compound  space group  case  functional  remark  calculated band gap [eV]  experiment
zincblende indium phosphide  F4̄3m, #216  -2% [110] uniaxial strain  HSE06 hybrid DFT  -  1.17  unstrained InP (F-43m): band gap = 1.29 eV (298 K)
FeIr3Ni2  P3m1  -  DFT (PBEsol)  -  0.00  -
Mg₃Hg₂S₄Se  R3m, #160  (0001)-plane biaxial strain: +2%  HSE06 hybrid DFT  -  1.13  -
PdHfS₄  P2/m, #10  -  WC  doubtful: the gap is so narrow that the bands may be crossed or inverted  0.07  -
magnesium tin nitride  P3m1, #156  lattice fixed to that of MgGeN₂  DFT (PBE)  -  0.20  unstrained MgSnN2 (alloy, Fm-3m): band gap = 2.3 eV
2H-silicon carbide  -  -  HSE06 hybrid DFT  -  3.29  band gap = 3.33 eV (2H, indirect)
calcium zirconate  P4mm, #99  -  DFT (PBEsol)  -  3.39  -
In₃GaAs₂Sb₂  P3m1, #156  -  DFT (PBE)  -  0.00  -